Computed values

Compound  Space group  Case  measured  Method  Remark  Result
indium phosphide  -  (001) biaxial strain, ε = -1.5%  unstrained InP (F-43m): volume 25.03 Å³/atom (diffraction)  RPBE  -  average volume per atom 26.8 Å³ per atom
HfSnS2Se2  P3m1  -  -  HSE03  -  calculated bandgap 1.16 eV
1T-HfSe2  P-3m1  +3% biaxial strain in the (0001) plane, other dimensions held  -  PBE+D3(BJ)  -  minimum optical phonon frequency ω_min at the Γ point (imaginary modes negative) 95.95 cm⁻¹
Na2La2Hf3O10  I4/mmm  at p = 2 GPa  -  GGA-PBEsol  -  effective mass of electrons 0.77 m_e
B4N3P  Cm  -  -  HSE06@PBE  -  calculated lowest direct band-gap energy E_dir 2.944 eV
Ru2AsS  Pmm2  at p = 10 GPa  -  DFT-LDA  -  average volume per atom 13.9 Å³ per atom
CdZnSSe  P3m1  -0.8% [0001] uniaxial strain  -  GGA-PBEsol  without LO-TO splitting  maximum zone-center phonon frequency (no LO-TO splitting) 281 cm⁻¹
MnFeCoPd  P4mm  -  -  LDA (VWN)  -  DOS within ~0.2 eV of E_F 1.204 states/eV per atom; average v_F 2.053 10⁵ m/s; near-E_F spin polarization 40.66 %; maximum spin magnetic moment on a single atom 2.596 Bohr magnetons